Formula & Space group & System & Functional & Remark & Theoretical smallest direct gap [eV] & experimental value \\
\hline
ordered Si$_{0.125}$Ge$_{0.875}$ & Pmm2 & (100)-plane biaxial strain: +1% & PBE0 & doubtful: the run may have ended in a false, metastable or unconverged electronic or spin state & 0.216 & - \\
Mg4HfSiO8 & C2/m & at 4 GPa & DFT-PBE & - & 3.510 & - \\
CdMg$_3$S$_3$Se$_3$Zn$_2$ & P31m & [0001] axis strained uniaxially by +1.2% & PBEsol+U & - & 1.869 & - \\
Br$_4$LaLi & R$\bar{3}$m & - & hybrid DFT (HSE06) & - & 3.513 & - \\
WMoSeSTe2 & P3m1 & - & LDA (VWN) & - & 0.839 & - \\
WMoSe2Te2 & P3m1 & -0.75% uniaxial strain along [11-20] & RPBE & - & 1.135 & - \\
Hf2N2S & P63/mmc & - & r2SCAN+rVV10 & - & 2.313 & - \\
AuC$_2$N$_2$Na & R$\bar{3}$ & P = 7.5 GPa & hybrid DFT (HSE06) & - & 0.971 & - \\
ordered HfS$_{1.2}$Se$_{0.8}$ & Cm & (001)-plane biaxial strain: -1% & PBE+D3(BJ) & - & 0.626 & - \\
3C-carborundum & F$\bar{4}$3m & (111)-plane biaxial strain: +1.5% & PBE0@PBE & - & 6.240 & unstrained SiC (cubic, F-43m): smallest direct gap = 6.0 eV (300 K) \\
AlGaNP & Pmm2 & (001)-plane biaxial strain: +1% & r2SCAN+D3(BJ) & - & 0.217 & - \\
ordered Cd$_{0.5}$Hg$_{0.5}$S & C2 & - & HSE06@PBE & - & 1.549 & - \\
α-disodium disulfide & P$\bar{6}$2m & [1$\bar{1}$00] axis strained uniaxially by -1% & PBE+D4 & - & 1.549 & - \\
ordered In$_{0.5}$Ga$_{0.5}$O & - & two-dimensional structure & DFT-PBE & - & 1.458 & - \\
monoclinic hafnium dioxide & P2$_1$/c & - & HSE06@PBE & - & 6.025 & smallest direct gap = 5.61 eV (monoclinic, powder, 300 K, diffuse reflectance) \\
SnSiC2 & P63mc & -1.5% uniaxial strain along [0001] & GW (G0W0@PBE) & - & 3.019 & - \\
zirconium oxide (ZrO$_2$) & P4$_2$/nmc & +4.5% shear deformation between [001] and [100] & HSE06@PBE & - & 6.175 & ZrO2 (tetragonal, P42/nmc): smallest direct gap = 5.87 eV (film, nanostructure, 5 nm layers in Al2O3 nanolaminate, Al2O3 absorption subtracted, optical transmission and reflection) \\
GaSSeTl & P3m1 & - & r2SCAN+rVV10 & - & 0.428 & - \\
ordered Ge$_{0.125}$Si$_{0.875}$ & P$\bar{4}$3m & (001)-plane biaxial strain: -1.5% & HSE06@PBE & - & 0.822 & - \\
natisite-type lithium titanosilicate & - & (001)-plane biaxial strain: +0.75% & DFT-PBE & - & 3.493 & - \\
silver(I) sulfide (Ag$_2$S) & Cmcm & (001)-plane biaxial strain: -2.4% & HSE06@PBE & - & 2.279 & unstrained Ag2S (monoclinic phase I (distorted anti-PbCl2 type), P21/c): band gap = 0.9 eV (synchrotron IR transmission) \\
ordered AlAs$_{0.25}$Sb$_{0.75}$ & I$\bar{4}$2m & (001)-plane biaxial strain: -1.2% & DFT-PBEsol & - & 1.001 & - \\
SiSe2 & Ibam & -1.2% uniaxial strain along [001] & r2SCAN+D3(BJ) & - & 2.296 & - \\
Ge3N4 & P31c & -2.4% biaxial strain in the (0001) plane, other dimensions held & DFT (r2SCAN) & - & 3.419 & - \\